* SiGe [#69], at 1 gigapascals: LDA cell volume per atom 21.9 Å^3/atom
* rutile SnO2 [P42/mnm]: PET-OMat-S (machine-learned potential) cell volume per atom 12.6 Å^3/atom; vs measured: volume 11.91 Å³/atom (diffraction)